Computed values

* monoclinic AlGaInSe3 (No. 8): r2SCAN (remark: doubtful: it includes the strain energy of another functional's geometry) E_f -0.71 eV/atom
* tetragonal Al3Rh2Fe (No. 123): vdW-DF-cx (remark: doubtful: it includes the strain energy of another functional's geometry) E_f -0.83 eV/atom
* HfTi3SiC2 (Cmcm): vdW-DF3-opt2 E_f -0.85 eV/atom
* tetragonal PtNi2Ti (No. 123): r2SCAN E_f -0.67 eV/atom
* rhombohedral ZrMoTiS3Se3 (No. 146): r2SCAN+D3(BJ) E_f -1.22 eV/atom
* orthorhombic WTeO6 (No. 65): TPSS (remark: doubtful: it includes the strain energy of another functional's geometry) E_f -1.43 eV/atom
* tetragonal AlFe3Ta2 (No. 123): OFR2 (remark: doubtful: it includes the strain energy of another functional's geometry) E_f -0.27 eV/atom
* tetragonal Pt6IrFe (No. 139): r2SCAN E_f -0.15 eV/atom
* MgZn2Hg2Te5 (Cm): WC (remark: doubtful: it includes the strain energy of another functional's geometry) E_f -0.33 eV/atom
* Cu2LaYS4 (I-4m2): revTPSS (remark: doubtful: it includes the strain energy of another functional's geometry) E_f -1.19 eV/atom
* orthorhombic CoHf5 (No. 65): LDA (remark: doubtful: it includes the strain energy of another functional's geometry) E_f -0.05 eV/atom
* RbKSc2Sb2O (I4mm): SevenNet-l3i5 (machine-learned potential) E_f -1.28 eV/atom
* trigonal ordered PbCdS0.5Se1.5 (No. 156): PET-OMAD-S (machine-learned potential) E_f -0.41 eV/atom
* tetragonal HfRb4S4 (No. 121): LDA (remark: doubtful: it includes the strain energy of another functional's geometry) E_f -1.33 eV/atom
* trigonal Sc2N3 (No. 164): OFR2 E_f -0.76 eV/atom
* tetragonal Sn3In (No. 122): PBEsol E_f -0.02 eV/atom
* monoclinic Au3Cu3Pt2 (No. 6), Pm ordering, 33% unlike pairs: r2SCAN E_f -0.05 eV/atom
* trigonal Sn4CuAg2Co (No. 156): AM05 (remark: doubtful: it includes the strain energy of another functional's geometry) E_f -0.02 eV/atom
* orthorhombic gold monoiodide (No. 63): vdW-DF2 E_f -0.31 eV/atom [observed: AuI (P42/ncm): formation enthalpy = 0 eV/atom (powder, 298.15 K, evaluated thermochemical table)]
* monoclinic InLuCl2Br4 (No. 5): rev-vdW-DF2 E_f -1.65 eV/atom
* monoclinic Sn4Si9C (No. 8): HSE06 E_f 0.27 eV/atom
* orthorhombic WNb3Hf2N6 (No. 38): HSE06 E_f -1.18 eV/atom
* Pt4Fe4Ga (I4/mmm): HSE06 E_f -0.47 eV/atom
* In3AlP2As2 (P3m1): PBEsol E_f -0.24 eV/atom